DFT results

Rb3Sb2Br9(10-11) slab [P-3m1], terminated by a half layer of Br over RbBr, from the bulk band edges by r2SCAN+rVV10 → IP 5.57 eV
CaAlSiN3(001) slab [P21], terminated by 2 N over AlSi by r2SCAN meta-GGA → surface energy 2.74 J m-2
ordered GeTe0.25Se0.75 [R3m], V_Ge^0, site 3a at 0 0 0, Ge-rich by r2SCAN+rVV10 → unrelaxed defect formation energy 0.20 eV, ΔM_tot 0.0 μB
YPt3B(100) slab [P4mm], terminated by YPt over Pt2B by r2SCAN meta-GGA → vacuum work function 3.63 eV
YbSn3 [Pm-3m], (110) surface, ending in half a plane of Sn over YbSn by r2SCAN meta-GGA → vacuum work function 3.87 eV
SnTaSe4 [C2/m] by r2SCAN+rVV10 → enthalpy of formation -0.65 eV atom⁻¹
half-Heusler ThNiSn(111) slab, terminated by Sn over Ni, from the bulk band edges by r2SCAN meta-GGA → IP 4.64 eV
Ni2In3(11-20) slab [P-3m1], terminated by Ni2In3 over Ni2In3 by r2SCAN meta-GGA → outward displacement of the outermost Ni atoms relative to the slab centre -0.14 Å, outward displacement of the outermost In atoms relative to the slab centre 0.12 Å
molysite (FeCl3), (0001) slab, terminated by 3 Cl over 2 Fe, from the bulk band edges by HSE06 hybrid DFT → IP 8.60 eV
Zn3BeS4(100) slab [P-43m], terminated by a half layer of Zn over 2 S, from the bulk band edges by HSE06 hybrid DFT → electron affinity 2.17 eV
Sr2ZnP2 [Ibam], Zn_Sr by r2SCAN+rVV10 with HSE06 band edges (remark: further charges may be stable) → ZPL position for hole capture by a center of charge -2 0.86 eV, relaxation energy E_rel (hole capture, initial charge -2) 0.31 eV, mean phonon energy Eph for capture of a hole by the -2 charge state 23 meV, lower bound on the HR factor for hole capture at charge -2 13.3, classical hole capture barrier (q = -2) 0.24 eV, photoluminescence peak energy for radiative recombination of a valence-band hole with the defect in charge state -2 0.55 eV
MgCd2ZnO4 [Imma], V_O, site 8i at 0.23 0.25 0.49 by r2SCAN with HSE06 band edges (remark: further charges may be stable) → full width at half maximum of the emission band at 300 K for hole capture at charge +1 0.48 eV
AgBi2InS5 [Cmc21], Ni on In's site by r2SCAN with HSE06 band edges → (+1/0) donor level above the valence band 0.09 eV, (+1/0) donor level below the conduction band 1.77 eV, (0/-1) acceptor level above the valence band 0.31 eV, (0/-1) acceptor level below the conduction band 1.55 eV, (-1/-2) double acceptor level above the valence band 1.50 eV, (-1/-2) double acceptor level below the conduction band 0.36 eV
anatase TiO2 [I41/amd], F_O-Mg_Ti associate by r2SCAN meta-GGA (remark: the host may rearrange around F_O–Mg_Ti(+1)) → metastable (+1/0) donor level above the valence band 0.27 eV
Rb2Ni(H2P2O7)2·2H2O(001) slab [P-1], terminated by O over HO by r2SCAN+U → surface energy 0.18 J m-2
3R-MoTe2(0001) slab, terminated by Te over Mo, from the bulk band edges by HSE06 hybrid DFT → electron affinity 3.78 eV; vs measured: MoTe2 (P63/mmc): electron affinity = 4.14 eV (film, 5.6 nm, UPS valence edge combined with the Tauc gap)
TmAgSi [P-62m], (11-21) surface, ending in AgSi over Tm by r2SCAN meta-GGA → vacuum work function 3.86 eV
YCuOSe [P4/nmm], O_Se by r2SCAN with HSE06 band edges (remark: further charges may be stable) → ZPL position for hole capture by a center of charge -2 1.42 eV, relaxation energy E_rel (hole capture, initial charge -2) 0.49 eV, mean phonon energy Eph for capture of a hole by the -2 charge state 22 meV, lower bound on the HR factor for hole capture at charge -2 22.4, classical hole capture barrier (q = -2) 0.45 eV, photoluminescence peak energy for radiative recombination of a valence-band hole with the defect in charge state -2 0.93 eV
hexagonal BN, N_B-N_B associate by HSE06 hybrid DFT (remark: the host may rearrange around N_B–N_B(-1); the host may rearrange around N_B(-1)) → Eb for n-type limit, EF = Ec (> 0 is attractive) 0.29 eV
YScO3 [P63cm], Mg on Sc's site by r2SCAN with HSE06 band edges → ZPL energy for electron capture by the 0 charge state 3.88 eV, lattice reorganization energy λ (e⁻ capture, initial q = 0) 1.21 eV, avg. phonon energy (e⁻ capture at q = 0) 52 meV, lower bound on the electron–phonon coupling strength (Huang–Rhys S) for electron capture at defect charge 0 23.4, classical electron capture barrier ΔEb (initial charge 0) 1.47 eV, PL peak position for radiative electron capture by the 0 charge state 2.67 eV
Cu2HgGeSe2S2 [C2], La_Hg, in the growth that favours it most by r2SCAN with HSE06 band edges → E_form (EF at midgap) 1.31 eV
Y6AuS5(001) slab [C2/m], terminated by a half layer of AuS2 over 3 Y by r2SCAN meta-GGA → outward displacement of the outermost S atoms relative to the slab centre -0.18 Å, outward displacement of the outermost Au atoms relative to the slab centre 0.06 Å
LaSiP3 [P21/c], C on P's site, site 4e at 0.16 0.06 0.46 by r2SCAN with HSE06 band edges (remark: further charges may be stable) → (0/-1) acceptor level above the valence band 0.66 eV, (0/-1) acceptor level below the conduction band 0.61 eV
L12 MnZn3 [Pm-3m], (110) surface, ending in half a plane of Zn over MnZn by r2SCAN meta-GGA → vacuum work function 4.35 eV